KF [Fm-3m], (110) surface, 15.0 Å film; DFT (PBEsol); computed direct gap Eg,dir 4.820 eV; vs observed: bulk KF (rock-salt, Fm-3m): band gap 11.0 eV (approximate)
orthorhombic HfZrO₄ (100) surface [Cmmm], film 10.3 angstroms in thickness; hybrid DFT (HSE06); computed direct gap Eg,dir 4.238 eV
zinc-blende AlAs [F-43m], (110) surface, 4.1 Å film; DFT (r2SCAN); computed direct gap Eg,dir 2.585 eV; vs observed: bulk AlAs (F-43m): smallest direct gap 3.13 eV (Γ point)
orthorhombic tridymite (SiO₂) [C222₁]; DFT (PBEsol); computed direct gap Eg,dir 5.598 eV; vs observed: SiO2 (P42/mnm): optical gap 8.75 eV (single crystal, 290 K, optical absorption threshold)
monoclinic AlNbO4 [C2/m]; HSE06@PBE; computed direct gap Eg,dir 5.816 eV
rutile SnO₂ (001) surface, film 4.8 angstroms in thickness; revTPSS; computed direct gap Eg,dir 0.972 eV; vs observed: bulk SnO2 (rutile, P42/mnm): band gap 3.8 eV (powder, UV-vis-NIR diffuse reflectance)
Li3As [P6/mmm], (11-20) surface, 11.3 Å film; PBE+D3(BJ); computed direct gap Eg,dir 0.862 eV
CdI2-type PtO₂; PBE0@PBE; computed direct gap Eg,dir 4.178 eV
trigonal Mg₂CdZnO₄ [P3m1]; DFT (PBEsol); computed direct gap Eg,dir 0.947 eV
rhombohedral CsLuS₂ [R-3m]; RPBE; computed direct gap Eg,dir 2.902 eV
monoclinic ZrS₂ (001) surface [P2₁/c], film 6.2 angstroms in thickness; HSE06@PBE; computed direct gap Eg,dir 2.209 eV
Al2CS [R3m], (11-20) surface, 13.8 Å film; DFT (LDA); computed direct gap Eg,dir 0.825 eV